First-principles data

zinc-blende HgSe by r2SCAN+rVV10 → atomic volume 29.0 Å^3/atom; vs experimental value: volume = 28.15 Å³/atom (diffraction)
Sr2AgAu (space group Amm2) by DFT-r2SCAN → atomic volume 30.4 Å^3/atom
triclinic Ti<sub>7</sub>Cd<sub>5</sub>PbO<sub>20</sub> (space group P1) by DFT (LDA) → atomic volume 10.9 Å^3/atom
tetragonal Cu<sub>2</sub>ThSi<sub>2</sub> (space group I4/mmm) by r2SCAN+rVV10 → atomic volume 16.4 Å^3/atom